[vdW-DF2] Mg2IrCu3 (R-3m): density of states within about 0.4 eV of the Fermi level = 0.409 states/eV per atom
[PET-OMAD-S (machine-learned potential)] AlAsGaSb (Cmmm): shear modulus (Hill average) = 19.37 GPa, Young's modulus (Hill average) = 51.60 GPa, highest zone-centre vibration of the computed cell = 352.6 cm⁻¹, energy of mixing from Al2SbAs and Ga2SbAs in the Cmmm structure = 7.168 meV/atom, Poisson's ratio (Hill average) = 0.332, Vickers hardness (empirical estimate) = 2.925 GPa
[r2SCAN+rVV10] La2NiPtO6 (P21/c), (010) surface, 11.3 Å film: largest spin moment on one atom = 1.463 μB
[r2SCAN meta-GGA] RhSi₃Sm (I4mm): density of states within about 0.4 eV of the Fermi level = 1.120 states/eV per atom, spin polarisation near the Fermi level = 73.97 %
[HISS] CoFeNi₄ (Pmm2), (110) face, 6.0-Å-thick slab: work function = 4.31 eV
[DFT (PBEsol)] FeNbScSi₂ (C2/m): density of states within about 0.4 eV of the Fermi level = 0.759 states/eV per atom
[PET-OMat-S (machine-learned potential)] Ca3Au2AgIn3 (P-62m): shear modulus (Hill average) = 17.83 GPa, Young's modulus (Hill average) = 47.56 GPa, elastic constant C11 = 81.22 GPa, elastic constant C12 = 32.88 GPa, elastic constant C13 = 44.48 GPa, elastic constant C33 = 45.24 GPa
[r2SCAN-L] HfNTi₃ (Amm2) (remark: doubtful: it includes the strain energy of another functional's geometry): formation energy = -0.78 eV per atom
[r2SCAN+rVV10] NiAgCu4Al2 (R3m), neutral Al-on-Ni antisite, 32-atom cell: density of states within about 0.4 eV of the Fermi level = 0.293 states/eV per atom
[r2SCAN meta-GGA] Ga₇PdY₂ (P4̄m2), aluminum replacing gallium (Al_Ga) (site 2 of 5), 1 in every 28 substituted: density of states within about 0.4 eV of the Fermi level = 0.284 states/eV per atom
[DFT (PBEsol)] Cl₃FrTl (Fm3̄m), (110) face, 15.6-Å-thick slab: electron affinity = 4.94 eV
[r2SCAN+SOC] Br₄Cl₂Rb₃Tl₃ (Cm) (remark: doubtful: it includes the strain energy of another functional's geometry): energy of mixing from Tl3ClBr2 and Rb3ClBr2 in the P-3m1 structure = -1.343 meV/atom
[r2SCAN meta-GGA] Hf2Ni2Zn3 (C2/m), (100) surface, 4.1 Å film: theoretical band gap = 0.00 eV
[DFT (PBEsol)] As₄TiZr₃ (P3m1), neutral zirconium vacancy (V_Zr) (site 3 of 3), supercell of 32 atoms: density of states within about 0.4 eV of the Fermi level = 0.429 states/eV per atom
[DFT (PBEsol)] CoNb₂Si₂ (C2/m): bulk modulus = 219 GPa
[DFT (PBEsol)] Cu₃Pt₂ (P4₂/m), neutral platinum vacancy (V_Pt), 40-atom supercell, Cu-rich conditions: formation energy = 1.15 eV
[evGW0@r2SCAN] Ca2ScAgTe4 (P2/m): theoretical band gap = 1.61 eV
[HSE06 hybrid DFT] AsHLi₂Sr (Cmcm), (100) face, 8.4-Å-thick slab: theoretical smallest direct gap = 2.069 eV
[r2SCAN meta-GGA] Nb₂Se₃ (P3m1), nanosheet, 2-layer (remark: doubtful): work function = 5.30 eV
[r2SCAN meta-GGA] Al₃Ca₂Ga₄Zn (C222): lattice constant a = 5.999 Å, lattice constant b = 6.023 Å, lattice constant c = 10.92 Å
[EAM (force field)] NiPt3Ag5 (Imm2): shear modulus (Hill average) = 47.46 GPa, Young's modulus (Hill average) = 128.5 GPa, highest zone-centre vibration of the computed cell = 188.9 cm⁻¹, energy of mixing from Ni4Ag5 and Pt4Ag5 in the I4/mmm structure = -6.723 meV/atom, Poisson's ratio (Hill average) = 0.354, longitudinal speed of sound in a polycrystal = 3.837 km/s
[HISS] P₂W (Cmc2₁), (100) face, 9.5-Å-thick slab: theoretical band gap = 0.00 eV; vs lab value: bulk P2W (Cmc21): band gap 0 eV (a metal, no gap)
[DFT (PBEsol)] Al₂Pt₃ZnZr₃ (Amm2), (010) face, 6.1-Å-thick slab (remark: doubtful): density of states within about 0.2 eV of the Fermi level = 1.100 states/eV per atom
[HSE06 hybrid DFT] BaBr₂MgS₂Sr (Cmcm): theoretical band gap = 3.51 eV